{"formula": "GaSr₃Ge₃", "sg": "C2/m", "xc": "r²SCAN", "ratio of the second-greatest to the greatest of the three principal plasma energies": 0.56, "share of sunlight that a flat surface absorbs [%]": 55, "transmittance of daylight through a film 10 nm thick [%]": 27, "plasmonic quality −ε1/ε2 at 633 nm": 0.00, "reflectance at 633 nm [%]": 44, "contrast of the reflectance between polarisations at 633 nm [points]": 5}
{"formula": "InZnAgTe₃", "sg": "I4̄2d", "case": "temperature: 300", "xc": "r²SCAN", "lattice thermal conductivity along c at 300 K by the Boltzmann equation in r2SCAN [W/(m K)]": 1.94, "rise in the lattice thermal conductivity in r2SCAN at 300 K with one isotope of each element [%]": 0.5}
{"formula": "CdNdKTe₃", "sg": "Cmcm", "case": "(010) surface", "xc": "r²SCAN", "remark": "4f levels left out", "ionization potential [eV]": 3.9}
{"formula": "CuPt-ordered Ga2AsP", "sg": "R3m", "xc": "r2SCAN, without spin-orbit coupling, averaged at 300 K, over all directions", "mean hole mass [mₑ]": 0.35}
{"formula": "BaCu2SnSe4", "sg": "Ama2", "xc": "a fit to the RPA's screening (on r2SCAN's bands)", "inverse range of the screening [Å⁻¹]": 1.19}
{"formula": "K4BeAs2", "sg": "R-3m", "xc": "r²SCAN", "shear modulus [GPa]": 8, "Young's modulus [GPa]": 20}
{"formula": "SnNa₈O₆", "sg": "P6₃cm", "xc": "r²SCAN", "lattice thermal conductivity along a at 300 K by the Boltzmann equation in r2SCAN [W/(m K)]": 3.16, "lattice thermal conductivity along b at 300 K by the Boltzmann equation in r2SCAN [W/(m K)]": 3.16, "lattice thermal conductivity along c at 300 K by the Boltzmann equation in r2SCAN [W/(m K)]": 3.11, "free path beyond which half of the heat is carried at 300 K by the Boltzmann equation in r2SCAN [nm]": 35.6, "mean lattice thermal conductivity with one isotope of each element at 300 K by the Boltzmann equation in r2SCAN [W/(m K)]": 3.17, "share of the heat-carrying phonons' scattering that is by four-phonon collisions at 300 K by the Boltzmann equation in r2SCAN [%]": 6.3}
{"formula": "NaLa2TaO6", "sg": "P21/c", "xc": "r2SCAN+rVV10", "density [g/cm³]": 7.01, "energy above competing phases [meV/atom]": -8, "cohesive energy [eV/atom]": 6.89}
{"formula": "Rb₂Te₂", "sg": "P6̄2m", "xc": "r2SCAN+rVV10", "shear modulus [GPa]": 7, "Young's modulus [GPa]": 17}
{"formula": "ScSe₃", "sg": "Cmcm", "xc": "rev-vdW-DF2", "density [g/cm³]": 5.53, "energy above competing phases [meV/atom]": 37, "states at Fermi level [per eV per atom]": 0.186}
{"formula": "Bi₂Sr₂Se₅", "sg": "P3̄m1", "xc": "vdW-DF-cx", "magnetic moment [μB/atom]": 0.0}
{"formula": "3R-gallium(II) selenide", "xc": "r2SCAN+D4", "volume [Å³/atom]": 25, "experiment": "GaSe (P63/mmc): volume = 24.24 Å³/atom (diffraction)"}
{"formula": "Ba4CaCu2O6(CO3)", "sg": "Amm2", "xc": "r2SCAN+U+rVV10", "bulk modulus [GPa]": 85}
{"formula": "Sr₆BiAlB₆O₁₈", "sg": "R3̄", "xc": "Meep, on r2SCAN with the gap of HSE06", "efficiency of a flat lens's zone at 365 nm [%]": 39}
{"formula": "HfTeS", "sg": "P3m1", "xc": "DFT-LDA", "bulk modulus [GPa]": 32}
{"formula": "monoclinic digallium triselenide", "xc": "r2SCAN, harmonic", "top of the phonon spectrum by r2SCAN [cm⁻¹]": 298, "lowest phonon among the waves that double the cell (negative if imaginary) by r2SCAN [cm⁻¹]": 40, "ratio of the lowest phonon gap's upper edge to its lower (1 if there is no gap) by r2SCAN": 1.15, "harmonic heat capacity per volume at 298 K by r2SCAN [MJ/(m³·K)]": 1.546}
{"formula": "WMnSr₂O₆", "sg": "P2₁/c", "case": "element: O", "xc": "harmonic phonons in HSE06 (as a correction to r2SCAN's, with PBEsol+U's Born charges)", "root-mean-square displacement of O along one axis at 0 K by HSE06 [Å]": 0.0598, "root-mean-square displacement of O along one axis at 298 K by HSE06 [Å]": 0.094}
{"formula": "La₂BC", "sg": "C2/m", "xc": "r²SCAN", "volume [Å³/atom]": 24}
{"formula": "CaCu2Ga3", "sg": "P6/mmm", "xc": "r²SCAN", "formation energy [eV/atom]": -0.3}
{"formula": "KGe₂N₃", "sg": "Cmc2₁", "xc": "a photodiode's simulation (drift-diffusion, with HSE06's gap and AMSET on r2SCAN's bands)", "photodiode bandwidth [GHz]": 2.43, "bandwidth-efficiency product [GHz]": 0.73, "saturation current density [A/cm²]": 397.7, "quantum efficiency at 355 nm [%]": 30}
{"formula": "Al₈CoSc₂", "sg": "P4/mmm", "xc": "r²SCAN", "volume [Å³/atom]": 16}
{"formula": "zincblende zinc polonide", "case": "(100) surface", "xc": "r2SCAN+rVV10", "surface energy [J/m2]": 0.4}
{"formula": "Th2Hg", "sg": "I4/mcm", "xc": "r2SCAN+rVV10", "magnetic moment [μB/atom]": 0.0}
{"formula": "LiSi₂P₃", "sg": "Cc", "xc": "HSE06 with spin-orbit coupling", "density-of-states mass of the n side's electrons [mₑ]": 0.42, "calculated excess of its least direct gap over that gap [eV]": 0.08}